Y2SbTe (space group C2/m, #12) was studied in GAM, where its electronic density of states near the Fermi level (within about 0.4 eV) equals 0.421 states/eV per atom. Within HISS, CaCo2SiPb (space group I4mm, #107) is found to have a lowest zone-center optical phonon frequency (negative if imaginary) of 137.1 cm-1. Na4RaP2 (space group R-3m, #166) ([1-100] axis strained uniaxially by -2%) was studied in HSE06, where its a-axis length equals 4.844 Å, its c lattice constant equals 26.41 Å, its mass density equals 3.482 g cm⁻³, its avg. NN distance rNN equals 2.944 Å, its minimum first-shell distance around Ra equals 3.520 Å and its distance from Ra to its farthest first-shell neighbor equals 3.697 Å. tantalum tetratelluride (space group P4/mcc, #124) was studied in vdW-DF3-opt1, where its calculated band gap equals 0.00 eV. When it is measured, the band gap is 0 eV (metallic, no gap).